Calculated properties

Within r²SCAN, Hf3Ti2B8N (P-6m2) is found to have an enthalpy of formation of -1.15 eV atom⁻¹.
CoIr2SeS3 (R-3m) was studied in r2SCAN+rVV10, where its enthalpy of formation equals -0.45 eV atom⁻¹.
Within r²SCAN, RuRhAl4 (P4/mmm) is found to have an enthalpy of formation of -0.79 eV atom⁻¹.
Na5C4S2 (P-3m1) was studied in r²SCAN, where its enthalpy of formation equals -0.66 eV atom⁻¹.
InTaO3 (P4mm) (non-spin-polarized) was studied in r2SCANh, where its enthalpy of formation equals -2.31 eV atom⁻¹.
AgP3Se6 (C2) was studied in r2SCAN+rVV10, where its enthalpy of formation equals -0.08 eV atom⁻¹.
SnSiF6 (R-3m) was studied in HSE06+D3, where its enthalpy of formation equals -2.93 eV atom⁻¹.
Within r²SCAN, CuInS2 (P2/m) is found to have an enthalpy of formation of -0.59 eV atom⁻¹. When CuInS2 (I-42d) is measured, the formation enthalpy is -221.7 kJ/mol.
Within r²SCAN, ScNbSe2 (P63/mmc) is found to have an enthalpy of formation of -1.20 eV atom⁻¹.
BaMgCdBiSb (P2/m) was studied in r²SCAN, where its enthalpy of formation equals -0.76 eV atom⁻¹.
Within r²SCAN, Pd4Be7Si (R-3m) is found to have an enthalpy of formation of -0.40 eV atom⁻¹.
Cd2ZnAs2 (I41/acd) was studied in r2SCAN+rVV10, where its enthalpy of formation equals -0.16 eV atom⁻¹.